{"formula": "trigonal Al5InN6", "sg": "#156", "case": "biaxially strained by -2% in the (0001) plane", "xc": "r²SCAN", "mean atomic volume [Å³/atom]": 10.9}
{"formula": "monoclinic CaAs4", "sg": "#14", "xc": "vdW-DF3-opt1", "formation enthalpy [eV atom⁻¹]": -0.40}
{"formula": "trigonal Hf2S3Te", "sg": "#156", "xc": "r2SCAN+D3(BJ)", "bulk modulus B [GPa]": 34}
{"formula": "tetragonal Sn4Fe", "sg": "#124", "xc": "GGA-PBEsol", "min. optical phonon freq. at Γ (imag. as negative) [1/cm]": 42.17}
{"formula": "IrPb2", "sg": "C2/m", "xc": "MACE-MPA-0 (machine-learned potential)", "remark": "without LO-TO splitting", "highest optical phonon frequency at Γ [1/cm]": 118}
{"formula": "orthorhombic Fe2V3Nb3", "sg": "#69", "case": "ordered, space group Fmmm, 75% unlike pairs", "xc": "r²SCAN", "mean atomic volume [Å³/atom]": 14.2}
{"formula": "monoclinic AuS", "sg": "#14", "xc": "rev-vdW-DF2", "formation enthalpy [eV atom⁻¹]": -0.10}
{"formula": "AuNiS2", "sg": "P2/c", "xc": "DFT-LDA", "density of states within about 0.2 eV of the Fermi energy [states/eV per atom]": 0.546}
{"formula": "InB3N3P", "sg": "Amm2", "xc": "vdW-DF3-opt2", "density of states within about 0.2 eV of the Fermi energy [states/eV per atom]": 0.324}
{"formula": "Al3In3Sb4As2", "sg": "P3m1", "xc": "GGA-PBEsol", "remark": "without LO-TO splitting", "highest optical phonon frequency at Γ [1/cm]": 338}
{"formula": "orthorhombic SnSiGe2", "sg": "#25", "xc": "MACE-MPA-0 (machine-learned potential)", "mean atomic volume [Å³/atom]": 25.1}
{"formula": "monoclinic C4H9Cl2F3O3PTeSb", "sg": "#14", "xc": "SevenNet-l3i5+D3(BJ) (machine-learned potential)", "formation enthalpy [eV atom⁻¹]": -0.66}
{"formula": "monoclinic Pd3PtGe4", "sg": "#6", "xc": "GGA-PBEsol", "calculated band gap [eV]": 0.00}
{"formula": "ilmenite TiCdO3", "sg": "#148", "xc": "GGA-PBEsol", "mean atomic volume [Å³/atom]": 11.8, "experimental value": "volume = 11.85 Å³/atom (diffraction)"}
{"formula": "tetragonal TaYGe", "sg": "#129", "xc": "PET-MAD-S 1.6 (machine-learned potential)", "C11 [GPa]": 117.4, "C12 [GPa]": 124.6, "C13 [GPa]": 41.69, "C33 [GPa]": 137.4, "C44 [GPa]": 54.49}
{"formula": "hexagonal Hg5Pt", "sg": "#189", "xc": "DFT-LDA", "density of states within about 0.2 eV of the Fermi energy [states/eV per atom]": 0.338}
{"formula": "BC8 C", "xc": "GW (G0W0 from PBE)", "calculated band gap [eV]": 3.69, "experimental value": "C (diamond, Fd-3m): band gap = 5.48 eV (298 K)"}
{"formula": "NpH2", "sg": "Fm-3m", "case": "+2.4% biaxial strain in the (001) plane, other dimensions held", "xc": "r²SCAN", "remark": "not the ground state", "density of states within about 0.2 eV of the Fermi energy [states/eV per atom]": 1.047, "average v_F [10⁵ m/s]": 1.570, "spin polarization P close to the Fermi level [%]": 69.37, "largest on-site spin moment [Bohr magnetons]": 3.607}
{"formula": "Pb4CdSe2Te3", "sg": "I4mm", "xc": "GGA-PBEsol", "remark": "doubtful: the gap is so narrow that the bands may be inverted", "hole eff. mass (directional harmonic avg.) [m₀]": 0.278}
{"formula": "rhombohedral PdRbF6", "sg": "#166", "xc": "SevenNet-l3i5 (machine-learned potential)", "bulk modulus B [GPa]": 16}
{"formula": "Ga2TeS", "sg": "P4/mmm", "xc": "SCAN", "mean atomic volume [Å³/atom]": 21.6}
{"formula": "Ta2RhNi8", "sg": "C2/m", "xc": "GGA-PBEsol", "formation enthalpy [eV atom⁻¹]": -0.27}
{"formula": "InGaP2", "sg": "P3m1", "case": "+3% biaxial strain in the (0001) plane", "xc": "GFN1-xTB (tight binding)", "E_strain [meV/atom]": 17.52, "average in-plane normal stress (+ tensile, − compressive) [GPa]": 3.716}
{"formula": "monoclinic CrTi2Zr2N5", "sg": "#8", "case": "parallel spin alignment", "xc": "r²SCAN", "mean atomic volume [Å³/atom]": 10.4}
{"formula": "tetragonal ZrMgF6", "sg": "#123", "case": "biaxially strained by +1.6% in the (001) plane", "xc": "r2SCAN+SOC", "calculated lowest direct bandgap [eV]": 0.709}
{"formula": "trigonal Al4In2As5Sb", "sg": "#156", "case": "at a pressure of 8 GPa", "xc": "GGA-PBEsol", "calculated band gap [eV]": 0.43}
{"formula": "tetragonal Ga2AgCo4Fe", "sg": "#123", "xc": "r²SCAN", "remark": "doubtful: it includes the strain energy of another functional's geometry", "formation enthalpy [eV atom⁻¹]": 0.00}
{"formula": "InGa3Al3As7", "sg": "R3m", "case": "-2.25% biaxial strain in the (0001) plane, other dimensions held", "xc": "GGA-PBEsol", "calculated lowest direct bandgap [eV]": 0.513}
{"formula": "trigonal RuMo2", "sg": "#164", "xc": "GGA-PBEsol", "bulk modulus B [GPa]": 287}
{"formula": "La8W2Te4SeS", "sg": "C2/m", "xc": "r²SCAN", "bulk modulus B [GPa]": 55}
{"formula": "monoclinic Ge2TeS3", "sg": "#5", "case": "under uniaxial strain of -1% in the [010] direction", "xc": "revTPSS", "conduction-band effective mass [m₀]": 0.42}
{"formula": "rhombohedral Hg2Cd5Se2Te5", "sg": "#160", "xc": "GGA-PBEsol", "formation enthalpy [eV atom⁻¹]": -0.34}